DFT results

Crystal  Space group  observed  Method  Result
NbCo2Zn  Fm-3m  -  r2SCAN+rVV10  crystallographic density Dx 8.91 g/cm3; energy above the convex hull of competing phases -64 meV per atom; atomization energy per atom 4.79 eV atom⁻¹; DOS(EF) 0.29 per eV per atom
orthorhombic RbLiO  Pnma  -  HSE06  calculated smallest direct gap 3.91 eV
Cu(AsF6)F  Imma  -  r2SCAN+rVV10  crystallographic density Dx 3.85 g/cm3; energy above the convex hull of competing phases -38 meV per atom; atomization energy per atom 3.64 eV atom⁻¹
cubic Ti2IrAu  Fm-3m  -  r²SCAN  crystallographic density Dx 12.61 g/cm3; energy above the convex hull of competing phases 177 meV per atom; atomization energy per atom 5.51 eV atom⁻¹; DOS(EF) 1.11 per eV per atom
orthorhombic LiMnAsO4  Pnma  -  r2SCAN+U  crystallographic density Dx 4.10 g/cm3; energy above the convex hull of competing phases -5 meV per atom
Mg7Zr3As4Se6  R-3m  -  r2SCAN+rVV10  mean atomic volume 20.5 Å3/atom
trigonal Cs2TlF3  P-3m1  -  HSE06  enthalpy of formation -2.35 eV atom⁻¹
triclinic LiNiO2  P-1  -  r2SCAN+U+rVV10  mean atomic volume 8.2 Å3/atom
hexagonal Fe2In3Ga3S12  P63  -  r²SCAN  mean atomic volume 22.2 Å3/atom
tetragonal Rb2PdH2  I4/mmm  -  evGW0 from PBE  evGW0 direct band gap 2.72 eV
SrPtSi  P213  -  r²SCAN  mean atomic volume 23.0 Å3/atom
orthorhombic RuOF3  Immm  -  r2SCAN+rVV10  mean atomic volume 11.5 Å3/atom
rhombohedral Mo(OH)3  R3c  -  r2SCAN+U+rVV10  enthalpy of formation -1.40 eV atom⁻¹
tetragonal ScNiC2  P4/nmm  -  r²SCAN  mean atomic volume 10.2 Å3/atom
hexagonal AcCuSn  P-6m2  -  r²SCAN  enthalpy of formation -0.60 eV atom⁻¹
hexagonal Rb2OsO4  P-62m  -  HSE06  calculated smallest direct gap 2.55 eV; crystallographic density Dx 5.57 g/cm3
monoclinic Sb2O5  C2/c  -  r²SCAN  calculated smallest direct gap 1.40 eV
tetragonal CrVO5  P4/n  -  r2SCAN+U  calculated smallest direct gap 2.06 eV
monoclinic Ge2SeS  P21/m  Ge2SeS (alloy, Pnma): smallest direct gap 1.38 eV (polarised absorption and photoreflectance)  r²SCAN  calculated smallest direct gap 0.11 eV
trigonal NaNdSe2  P-3m1  -  r2SCAN+rVV10  mean atomic volume 27.5 Å3/atom
BiGeTe3  R-3  -  r2SCAN+rVV10  modulus of elasticity in shear 14 GPa; elastic modulus 35 GPa
cubic MoAl12  Im-3  -  r²SCAN  net magnetic moment μ 0.00 μB per atom
tetragonal VMn2Ru4Sn  P4/mmm  -  r²SCAN  enthalpy of formation -0.25 eV atom⁻¹
cubic MgZn3Se4  P-43m  -  HSE06  net magnetic moment μ 0.00 μB per atom
monoclinic GaAlTe2  Cm  -  r2SCAN+rVV10  mean atomic volume 31.0 Å3/atom
Pd2GaSn  Pmn21  -  r²SCAN  net magnetic moment μ 0.00 μB per atom
cubic Ru3Sn7  Im-3m  band gap 0 eV (metallic, no gap)  GGA-PBE  calculated bandgap energy 0.00 eV
tetragonal LiMg2AlSe4  I-4  -  HSEsol  calculated bandgap energy 3.62 eV
Cu2MgS2  P-3m1  -  HSEsol  calculated bandgap energy 2.13 eV
tetragonal In5PbBi4  I-4  -  r²SCAN  mean atomic volume 38.5 Å3/atom
tetragonal LiGaTe2  P41212  LiGaTe2 (I-42d): band gap 2.41 eV  HSE06  calculated bandgap energy 2.15 eV
ScAu2  I4/mmm  -  r²SCAN  bulk modulus B0 132 GPa